First-principles data

With DFT-PBEsol, we obtain for Sn3GeO8 (C2/m) a cell length a of 9.314 angstrom, a unit-cell parameter b of 6.278 angstrom, a unit-cell parameter c of 4.710 angstrom, a ρ of 6.714 g cm⁻³, an average nearest-neighbor distance of 1.969 angstrom and a β (conventional cell) of 90.22 °.
Calculations on ordered AlP₀.₂As₀.₈ (R3m) with DFT-PBEsol yield a cell length a of 3.987 angstrom, a unit-cell parameter c of 48.83 angstrom, a ρ of 3.450 g cm⁻³, an average nearest-neighbor distance of 2.430 angstrom and a minimum interatomic distance of 2.373 angstrom.
Calculations on TaV₄Mo (F4̄3m) with DFT-PBEsol yield a cell length a of 6.994 angstrom.
With PBE+D3(BJ), we obtain for a substitutional Se impurity at the Br site in α-beryllium bromide (1/20 substitution) a cell length a of 5.419 angstrom, a unit-cell parameter b of 10.56 angstrom, a unit-cell parameter c of 5.503 angstrom, a ⟨d⟩ from the doped site to its 2 NNs of 2.200 angstrom and a ΔV_atom/V_atom of -0.937 %.
Calculations on GaScP₂ (P4̄m2) with DFT-PBEsol yield a cell length a of 3.939 angstrom, a unit-cell parameter c of 11.68 angstrom, a ρ of 3.236 g cm⁻³, an average nearest-neighbor distance of 2.432 angstrom and an average distance from Sc to its 4 nearest neighbors of 2.529 angstrom.
With DFT-r2SCAN, we obtain for a substitutional Nb impurity at the Ti site (14-fold site) in ordered TiGe₀.₅Si₁.₅ (P2/c) (x_Nb = 25%) a cell length a of 4.853 angstrom, a unit-cell parameter b of 8.352 angstrom, a unit-cell parameter c of 4.944 angstrom, a ⟨d⟩ from the doped site to its 14 NNs of 2.869 angstrom and a ΔV_atom/V_atom of 0.830 %.
Calculations on Ge5S2Te3 (Cm) with DFT-PBEsol yield a cell length a of 7.203 angstrom, a unit-cell parameter b of 4.020 angstrom, a unit-cell parameter c of 16.34 angstrom and a β (conventional cell) of 97.30 °.
With DFT (LDA), we obtain for Ti₂Ag (I4/mmm) a cell length a of 2.838 angstrom and a unit-cell parameter c of 11.91 angstrom. In the lab, it shows a = 2.96, c = 11.85 Å (MoSi2 type (C11b), converted to the accepted unit cell).
Calculations on a (112̄0) surface slab of Sc₂Al (approximately 7 Å thick) with DFT-PBE yield a cell length a of 6.162 angstrom, a unit-cell parameter b of 8.486 angstrom, an average nearest-neighbor distance of 2.906 angstrom and a thickness excluding van der Waals radii of 5.120 angstrom.
Calculations on a substitutional Te impurity at the Br site (next to 2 Hg) in ordered Cd₀.₅Hg₀.₅Br₂ (P4̄m2) (+0.75% (001) epitaxial strain, dopant fraction 1/16) with PBE+D3(BJ) yield a cell length a of 4.205 angstrom, a unit-cell parameter c of 11.30 angstrom, a ⟨d⟩ from the doped site to its 2 NNs of 2.706 angstrom and a ΔV_atom/V_atom of 0.327 %.
With DFT-r2SCAN, we obtain for TaMoN2 (P3) a cell length a of 5.169 angstrom and a unit-cell parameter c of 5.760 angstrom.
Calculations on CaNi2Si2 (I4/mmm) with DFT-PBEsol yield a cell length a of 3.947 angstrom, a unit-cell parameter c of 9.577 angstrom, a ρ of 4.754 g cm⁻³, an average nearest-neighbor distance of 2.438 angstrom and a minimum interatomic distance of 2.283 angstrom. When it is measured, a = 3.987, c = 9.672 Å (diffraction).